First-principles data

At the r²SCAN level, hexagonal LiCoAs [P-62m, #189] shows an E_form of -0.37 eV/atom. At the r²SCAN level, monoclinic lithium manganese dioxide [C2/c, #15] shows a maximal altermagnetic spin-splitting energy of 0.28 eV, a mean altermagnetic band splitting of 0.113 eV and an E(lowest non-altermagnetic order) − E(lowest altermagnetic order) of 0.2 meV per magnetic atom. According to HSE06, orthorhombic RbWSbO6 [Ima2, #46] has a theoretical energy gap of 4.41 eV. According to r²SCAN, monoclinic Ba5As2Te2 [C2/m, #12] has an E_form of -1.63 eV/atom. According to r²SCAN, orthorhombic triiron nitride [C2221, #20] has a net magnetization of 0.00 μ_B/atom. In experiments on Fe3N (ε, P6322), the saturation moment per atom is 1.49 μB (298 K). At the GGA-PBE level, rhombohedral La4Mn2P2O5 [R-3m, #166] shows a cell volume per atom of 17.6 A^3/atom. At the r²SCAN level, Ni3S2 [R-3c] shows a theoretical energy gap of 0.00 eV. Experimentally, Ni3S2 (R32) has a band gap of 0 eV (a metal, no gap). At the r²SCAN level, hexagonal CeVGe3 [P63/mmc, #194] shows a cell volume per atom of 18.7 A^3/atom. According to r²SCAN, cubic Li3La3Sb4 [I-43d, #220] has a cell volume per atom of 25.5 A^3/atom. At the r²SCAN level, tetragonal MnPdHg8 [I4/mmm, #139] shows a highest magnetic moment on any atom of 3.91 μB, a magnetic polarization J of 0.00 T, a magnitude of the spin polarisation P at the Fermi energy of 0.0 % and an energy of the lowest non-ferromagnetic order relative to the ferromagnetic state of -249 meV per magnetic atom. At the r²SCAN level, orthorhombic LaMn2Pt3 [Cmmm, #65] shows a density ρ of 12.45 g cm⁻³, an energy above the lowest-energy combination of other phases of 81 meV per atom, a cohesive energy (E_coh) of 5.42 eV/atom and a density of states at the Fermi level of 0.45 per eV per atom. According to GGA-PBE, cubic Tc2FeSb [Fm-3m, #225] has a density ρ of 10.19 g cm⁻³, an energy above the lowest-energy combination of other phases of 161 meV per atom, a cohesive energy (E_coh) of 5.20 eV/atom and a density of states at the Fermi level of 0.72 per eV per atom. At the r²SCAN level, Nb6Fe16Al4Si3 [I4/mmm] shows an E_form of -0.18 eV/atom. According to r2SCAN+rVV10, orthorhombic TiSnF8 [Pmn21, #31] has a cell volume per atom of 12.8 A^3/atom. According to r²SCAN, hexagonal EuCuP [P63/mmc, #194] has a density ρ of 7.03 g cm⁻³, an energy above the lowest-energy combination of other phases of -106 meV per atom, a cohesive energy (E_coh) of 4.18 eV/atom and a density of states at the Fermi level of 0.42 per eV per atom. At the GGA-PBE level, orthorhombic barium rhodate [Pnma, #62] (nonmagnetic calculation) shows an E_form of -1.67 eV/atom. According to r2SCAN+U, monoclinic Na3Mn2Cl5F2 [C2/m, #12] has a highest magnetic moment on any atom of 4.19 μB, a magnetic polarization J of 0.00 T and an energy of the lowest non-ferromagnetic order relative to the ferromagnetic state of -21.9 meV per magnetic atom. According to r2SCAN+rVV10, monoclinic (NO2)IrF6 [P2/m, #10] has a net magnetization of 0.00 μ_B/atom. At the r²SCAN level, triclinic LiMoO2 [P-1, #2] shows a density ρ of 6.10 g cm⁻³ and a cohesive energy (E_coh) of 5.33 eV/atom. At the r²SCAN level, orthorhombic Rb2Mn2Co2H13 [Imm2, #44] shows a highest magnetic moment on any atom of 3.08 μB, a magnetic polarization J of 0.60 T, a magnitude of the spin polarisation P at the Fermi energy of 100 % and an energy of the lowest non-ferromagnetic order relative to the ferromagnetic state of 38 meV per magnetic atom. At the HSE06+D3 level, monoclinic VCl2·2H2O [C2/m, #12] shows a cell volume per atom of 12.2 A^3/atom. At the r²SCAN level, orthorhombic La2MnSiN4 [P2221, #17] shows a highest magnetic moment on any atom of 3.43 μB, a magnetic polarization J of 0.00 T and an energy of the lowest non-ferromagnetic order relative to the ferromagnetic state of -233 meV per magnetic atom. According to r²SCAN, orthorhombic silver(I) iodate [P212121, #19] has a r2SCAN electronic dielectric constant of 4.30. At the r²SCAN level, CsCrO3Cl [Pnma] shows a net magnetization of 0.00 μ_B/atom. At the r2SCAN+rVV10 level, monoclinic CsAlTe3 [P21/c, #14] shows a net magnetization of 0.00 μ_B/atom. According to r²SCAN, hexagonal BaAgPb [P63/mmc, #194] has a shear modulus G of 15 GPa and an elastic modulus (E) of 40 GPa. According to r2SCAN+U, monoclinic NiCrF5 [C2/c, #15] has a net magnetization of 0.00 μ_B/atom. At the r²SCAN level, Sr2MnGaO5 [Ima2] shows an E_form of -2.62 eV/atom. According to optB86b-vdW, rhombohedral La2TeI2 [R-3m, #166] has a net magnetization of 0.00 μ_B/atom. At the r²SCAN level, orthorhombic BeSiO3 [Cmme, #67] shows an E_form of -2.94 eV/atom. According to r²SCAN, tetragonal Mn2Ir [P4/mmm, #123] has a density ρ of 12.06 g cm⁻³, an energy above the lowest-energy combination of other phases of 13 meV per atom, a cohesive energy (E_coh) of 4.93 eV/atom and a density of states at the Fermi level of 0.48 per eV per atom. According to Boltzmann equation in r2SCAN, Cs2KCd3P3 [P-62m] (temperature: 300) has an average κ_L at 300 K (BTE, r2SCAN) of 0.87 W/(m K).